Computed values

- ε-TaN (P-62m), (10-10) facet, 16.5 Å thick: PBEsol average nearest-neighbor distance 2.075 angstrom, height difference between the highest and lowest nuclei in the film 14.60 angstrom, minimum interatomic distance 2.036 angstrom
- CsCNO (Pnma), (001) surface, 11.2 Å film: PBE (remark: doubtful: it includes the strain energy of another functional's geometry) surface energy γ 0.09 J m⁻²
- dhcp Al: EAM (force field) cell volume per atom 16.7 Å3/atom; vs experimental value: Al (Fm-3m): volume 16.41 Å³/atom (diffraction)
- TiN (P-6m2), (11-20) facet, 8.6 Å thick: PBEsol surface energy γ 2.56 J m⁻²
- Mg2Pt3O8 (R-3m), (0001) facet, 14.5 Å thick: PBEsol CBM depth below vacuum 5.41 eV
- NiAgCu2 (P3m1): PET-OMat-S (machine-learned potential) cell volume per atom 13.1 Å3/atom
- Ga3Te2Se, 2D sheet: PBE ΔEf -0.43 eV atom⁻¹
- NaAlO2 (Pna21): PBE a-axis length 5.482 angstrom, b lattice parameter 7.066 angstrom, c lattice constant 5.295 angstrom, density 2.654 g/cm3, average nearest-neighbor distance 1.923 angstrom, minimum interatomic distance 1.781 angstrom; vs experimental value: density 2.693 g/cm³ (β)
- alpha-Al2O3 (R-3c), (0001) surface, 4.4 Å film: PW91 CBM depth below vacuum 2.26 eV; vs experimental value: Al2O3 (phase not stated): electron affinity 1.92 eV
- HfTiO4 (C2/m), (100) surface, 10.1 Å film: WC (remark: doubtful: it includes the strain energy of another functional's geometry) surface energy γ 1.12 J m⁻²
- PdGa5 (I4/mcm), In substituting for Pd, 1 in 4: r2SCAN (remark: doubtful) density of electronic states g(E) within roughly 0.4 eV on either side of the Fermi level 0.272 states/eV per atom
- TiVSi4 (F222): SCAN density of electronic states g(E) within roughly 0.4 eV on either side of the Fermi level 0.337 states/eV per atom
- TaMoS2Se2 (P-6m2), bismuth substitutional on tantalum, 1 in every 4 substituted: r2SCAN+D3(BJ) a-axis length 3.389 angstrom, c lattice constant 12.56 angstrom, mean dopant-site bond length (CN = 6) 2.683 angstrom, change in average atomic volume 4.476 %
- Rb2KAsCl5F (I4mm): r2SCAN average electron effective mass 0.99 m_e
- ordered Cd0.8Zn0.2Te (Imm2): bond-order (force field) lowest q = 0 optical phonon frequency ν_opt (minus sign if imaginary) 41.34 cm-1
- γ-InSe, 2D sheet, 1 monolayer: PBE+D3(BJ) E_vac − E_VBM 6.00 eV